Simulation summary

compound & space group & system & method & remark & result & observed \\
\hline
YAlI & C2/m, #12 & - & DFT-LDA & - & density of states within about 0.4 eV of the Fermi energy 0.360 states/eV per atom & - \\
Ni$_4$Au$_2$Sn$_7$ & C2/m, #12 & (001) facet, 8.2 Å slab & GGA-PBEsol & - & surface energy per unit area 1.13 J/m^2 & - \\
Tl$_2$InWO$_3$F$_3$ & R3, #146 & - & rSCAN & - & electron effective mass m* 1.91 m₀ & - \\
MnCoNi$_2$ & P4/mmm, #123 & - & PET-OMat-S (machine-learned potential) & - & bulk modulus 156 GPa & - \\
Ba$_2$TiMnSe$_6$ & P$\bar{3}$m1, #164 & - & GGA-PBEsol & - & V/N 24.2 Å³/atom & - \\
K$_2$OsO$_2$Cl$_4$ & I4/mmm, #139 & - & HSE06 hybrid DFT & - & V/N 25.0 Å³/atom & volume = 23.76 Å³/atom (diffraction) \\
Hf$_2$Nb$_3$C$_2$N$_3$ & C2/m, #12 & (100) facet, 18.4 Å slab & MVS & - & density of states within about 0.2 eV of the Fermi energy 0.385 states/eV per atom & - \\
(001)-oriented orthorhombic TlCO2H surface & Pnna, #52 & film thickness 5.8 Å & r2SCAN+SOC & - & electron affinity (EA) 3.55 eV & - \\
BaSr$_2$AlO$_4$F & I4/mcm, #140 & substitutional Ge impurity at the Al site (Ge$_{Al}$), 1/4 substitution & DFT-LDA & doubtful: the moment doesn't fit the electron count, so bands are partly filled on this k-mesh & total magnetic moment per cell 0.891 μ_B; largest local magnetic moment (spin contribution) 0.173 μ_B & - \\
AgCd & Pm-3m & (110) surface, 14.1 Å film & r2SCAN+rVV10 & doubtful: the cells may differ in a second way, such as a distortion that only some of them made, so their differences needn't come from the stated change & WF 4.41 eV & - \\
Na$_2$SrCoO$_4$ & I$\bar{4}$, #82 & (100) facet, 5.7 Å slab & r2SCAN meta-GGA & - & electron affinity (EA) 3.76 eV & - \\
HfTa$_3$WC$_5$ & I4mm, #107 & (110) facet, 4.5 Å slab & rev-vdW-DF2 & doubtful & density of states within about 0.2 eV of the Fermi energy 0.446 states/eV per atom & - \\
Ba$_2$Ag$_2$Se$_3$ & P$\bar{1}$, #2 & neutral Ag-on-Se antisite defect (Ag$_{Se}$) (4-fold site), 28-atom cell, chemical potentials of the pure elements & PET-OMat-S (machine-learned potential) & - & formation enthalpy 2.80 eV & - \\
Sc$_2$BiSbTe$_6$ & Pm, #6 & isolated sheet, thickness 1 layer & DFT-LDA & doubtful: it includes the strain energy of another functional's geometry & enthalpy of formation -0.61 eV per atom & - \\
Co2PtNi8 & C2/m & (001) surface, 5.4 Å film & vdW-DF-C09 & - & net magnetic moment μ 0.87 μB/atom & - \\
AuSnAs & P3m1, #156 & (11$\bar{2}$0) facet, 3.9 Å slab & HSE06 hybrid DFT & - & WF 4.72 eV & - \\